First-principles data

monoclinic In2Zr2Se3S3 (Pm, monoclinic) was studied in BEEF-vdW, where its average volume per atom equals 27.3 Å³ per atom.
rhombohedral La2S2Te (R3m, rhombohedral) was studied in r2SCAN+D3(BJ), where its average volume per atom equals 32.0 Å³ per atom.
cubic Pb3Bi4 (P-43m, cubic) (P = 2 GPa) was studied in r2SCAN meta-GGA, where its average volume per atom equals 37.4 Å³ per atom.
MgCu2Ga (I-4m2) was studied in MACE-MPA-0 (machine-learned potential), where its average volume per atom equals 14.4 Å³ per atom.
Within r2SCAN meta-GGA, HfWSi2C4 (P3m1) (P3m1 order with 10% unlike pairs) is found to have an average volume per atom of 12.3 Å³ per atom.
Within r2SCAN+D3(BJ), HfSn4Se10 (P-3m1) (+1% biaxial strain in the (0001) plane) is found to have an average volume per atom of 26.4 Å³ per atom.
Within r2SCAN meta-GGA, rhombohedral Ge5Se3Te2 (R-3m, rhombohedral) is found to have an average volume per atom of 23.9 Å³ per atom.
Within HSE06 hybrid DFT, Au6Si (R-3) is found to have an average volume per atom of 17.3 Å³ per atom.
Within MACE-MPA-0 (machine-learned potential), hexagonal Zr4PbC2Se (P-6m2, hexagonal) is found to have an average volume per atom of 17.6 Å³ per atom.
Within PET-OMAD-S+D3(BJ) (machine-learned potential), triclinic C10H6Te2 (P-1, triclinic) (biaxially strained by -3.6% in the (001) plane) is found to have an average volume per atom of 10.9 Å³ per atom. Experimentally, unstrained C10H6Te2 (P-1) has a volume of 13.11 Å³/atom (298 K, diffraction).
tetragonal La3Mg4Tb (P4/mmm, tetragonal) was studied in SevenNet-l3i5 (machine-learned potential), where its average volume per atom equals 30.3 Å³ per atom.
orthorhombic BiNbO4 (Cmc2_1, orthorhombic) (uniaxial strain ε = +2% along [100]) was studied in GGA-PBEsol, where its average volume per atom equals 13.7 Å³ per atom. Experimentally, unstrained BiNbO4 (P-1) has a volume of 13.55 Å³/atom (diffraction).